Calculated properties

| compound | space group | system | functional | result | experiment |
|---|---|---|---|---|---|
| fluorite ThO$_{2}$ | - | (001) in-plane biaxial strain of +2% | GGA-PBEsol | lowest optical phonon frequency at Γ (imaginary shown as negative) 258.1 1/cm; ε$_{∞}$ (isotropic average) 4.869; directionally averaged long-wavelength refractive index 2.207; refractive index difference n$_{e}$ − n$_{o}$ -0.036 | unstrained ThO2 (Fm-3m): electronic permittivity = 4.7 (295 K, infrared ellipsometry); unstrained ThO2 (thorianite, fluorite type, Fm-3m): refractive index = 2.2 (at 589 nm, natural mineral, index varies) |
| Sr2FeO2I2 | - | sheet | GGA-PBEsol | density of states within about 0.2 eV of the Fermi energy 0.286 states/eV per atom; electron spin polarization in an energy window around E$_{F}$ -74.92 %; highest spin moment of any atom 3.069 μB | - |
| AlBr$_{3}$ | - | nanosheet, lattice parameters set to IrBr$_{3}$ values | GGA-PBE | VBM depth below vacuum 7.04 eV | - |
| alpha-WO$_{3}$ | #130 | - | GGA-PBE | mean atomic volume 14.2 Å³ per atom | volume = 13.74 Å³/atom (diffraction) |
| Sc$_{4}$PO$_{4}$Cl | #12 | - | SevenNet-l3i5 (machine-learned potential) | bulk elastic modulus 80 GPa | - |
| Si$_{2}$N$_{2}$O | #36 | at 15 GPa | GGA-PBE | mean atomic volume 10.6 Å³ per atom | Si2N2O (Cmc21) at ambient pressure: volume = 11.82 Å³/atom (diffraction) |
| Ca2Fe2ZnSn6 | Cmcm | - | GGA-PBE | formation energy -0.16 eV atom⁻¹ | - |
| Nb$_{4}$VC$_{5}$ | #166 | (11$\bar{2}$0) in-plane biaxial strain of +1% | GGA-PBEsol | density of states within about 0.2 eV of the Fermi energy 0.428 states/eV per atom; strain energy per atom 4.116 meV per atom; half-trace of the in-plane stress tensor (compression negative) 6.163 GPa | - |